First-principles data

fcc Ir [Fm-3m] | DFT-PBEsol | cell volume per atom 14.1 Å3/atom; vs expt.: volume = 14.15 Å³/atom (diffraction)